1. Cd$_{2}$SeTe (P3m1, #156): PBEsol formation energy from the elements -0.45 eV atom⁻¹
2. Ta$_{2}$Ti$_{2}$Si$_{3}$Ge (Pm, #6): rev-vdW-DF2 (remark: doubtful: it includes the strain energy of another functional's geometry) formation energy from the elements -0.35 eV atom⁻¹
3. Au3CuSn2Sb2 (P2/m), 1 + 1 superlattice: r²SCAN+rVV10 (remark: doubtful: it includes the strain energy of another functional's geometry) formation energy from the elements -0.05 eV atom⁻¹
4. bulk Janus 3R-MoSSe: LDA (remark: doubtful: it includes the strain energy of another functional's geometry) formation energy from the elements -0.90 eV atom⁻¹
5. PtNiFe$_{4}$B$_{6}$ (Amm2, #38), superlattice, 1/1 stacking: r2SCAN (remark: doubtful: it includes the strain energy of another functional's geometry) formation energy from the elements -0.13 eV atom⁻¹
6. rutile WO2 (P42/mnm): PBE+D3(BJ)-ATM formation energy from the elements -1.87 eV atom⁻¹ [observed: WO2 (P21/c): formation enthalpy -589.6 kJ/mol (298 K, Kubaschewski thermochemical tables)]
7. VNbZr$_{2}$Hf$_{2}$N$_{6}$ (P3m1, #156), superlattice, 1/1 stacking: PBE (remark: not the ground state) formation energy from the elements -1.43 eV atom⁻¹
8. niobium(III) nitride (I4$_{1}$md, #109): LDA (remark: doubtful: it includes the strain energy of another functional's geometry) formation energy from the elements -1.74 eV atom⁻¹ [observed: NbN (phase not stated): formation enthalpy -56.2 kcal/mol (298 K)]
9. CrWN$_{2}$ (Pmma, #51): PBEsol (remark: doubtful: it includes the strain energy of another functional's geometry) formation energy from the elements -0.53 eV atom⁻¹
10. ScSbSeTe$_{2}$, two-dimensional structure: PBE+D3(BJ) formation energy from the elements -0.62 eV atom⁻¹
11. Ga$_{6}$As$_{4}$BiSb (P$\bar{4}$m2, #115), superlattice, 1/1 stacking: PBEsol formation energy from the elements -0.19 eV atom⁻¹
12. NiMnCd$_{2}$S$_{4}$ (P3m1, #156), superlattice, 1/1 stacking: PBE formation energy from the elements -0.44 eV atom⁻¹
13. NiPdCoMn (Pmmm, #47): PBE (remark: doubtful: it includes the strain energy of another functional's geometry) formation energy from the elements 0.01 eV atom⁻¹
14. PbPd$_{2}$Ge (Pmn2$_{1}$, #31): LAK (remark: doubtful: it includes the strain energy of another functional's geometry) formation energy from the elements -0.23 eV atom⁻¹
15. InSbTe$_{3}$, two-dimensional structure: PBE+D3(BJ) formation energy from the elements -0.10 eV atom⁻¹
16. HgCdTe$_{2}$ (P3m1, #156): PBEsol+D3(BJ)+SOC (remark: doubtful: it includes the strain energy of another functional's geometry) formation energy from the elements -0.15 eV atom⁻¹
17. VTiGe$_{2}$Si$_{2}$ (F222, #22), superlattice, 1/1 stacking: optB88-vdW (remark: doubtful: it includes the strain energy of another functional's geometry) formation energy from the elements -0.27 eV atom⁻¹
18. Nb$_{2}$Ta$_{2}$C$_{2}$TeS (Pmm2, #25), superlattice, 3/3 stacking: PBEsol (remark: doubtful: it includes the strain energy of another functional's geometry) formation energy from the elements -0.35 eV atom⁻¹
19. TiTaV$_{2}$C$_{4}$ (P2/m, #10), superlattice, 1/1 stacking: PBEsol (remark: doubtful: it includes the strain energy of another functional's geometry) formation energy from the elements -0.71 eV atom⁻¹
20. AlPtSr (P$\bar{6}$m2, #187): PET-OMat-S (machine-learned potential) formation energy from the elements -0.80 eV atom⁻¹
21. Cu$_{3}$NiIr$_{4}$ (P2, #3): PBE formation energy from the elements 0.11 eV atom⁻¹
22. SnCuAg$_{2}$ (Pm, #6): LDA (remark: doubtful: it includes the strain energy of another functional's geometry) formation energy from the elements 0.02 eV atom⁻¹
23. NiCo$_{2}$Fe (P3m1, #156): PBEsol formation energy from the elements 0.02 eV atom⁻¹
24. GaInPAs (P3m1, #156): PBE formation energy from the elements -0.28 eV atom⁻¹
25. CoFeBeSi (F$\bar{4}$3m, #216): SevenNet-0 (machine-learned potential) formation energy from the elements -0.52 eV atom⁻¹
26. half-Heusler TiNiGe (F-43m): PBEsol formation energy from the elements -0.74 eV atom⁻¹
27. Be2YNbSiGe (P-3m1), 2 + 2 superlattice: optB88-vdW (remark: doubtful: it includes the strain energy of another functional's geometry) formation energy from the elements -0.49 eV atom⁻¹
28. MoTeSe (R3m, #160): optB88-vdW formation energy from the elements -0.40 eV atom⁻¹
29. AlIn$_{2}$PSb$_{2}$ (I$\bar{4}$m2, #119): PBE+SOC (remark: doubtful: it includes the strain energy of another functional's geometry) formation energy from the elements -0.13 eV atom⁻¹
30. Pb$_{4}$Zn (Ccce, #68): PBEsol formation energy from the elements 0.09 eV atom⁻¹
31. Zr$_{2}$SrBaO$_{6}$ (Pmma, #51), superlattice, 2/2 stacking: MACE-MPA-0 (machine-learned potential) formation energy from the elements -3.37 eV atom⁻¹
32. PdBrCl (Cc), 1 + 1 superlattice: rev-vdW-DF2 formation energy from the elements -0.53 eV atom⁻¹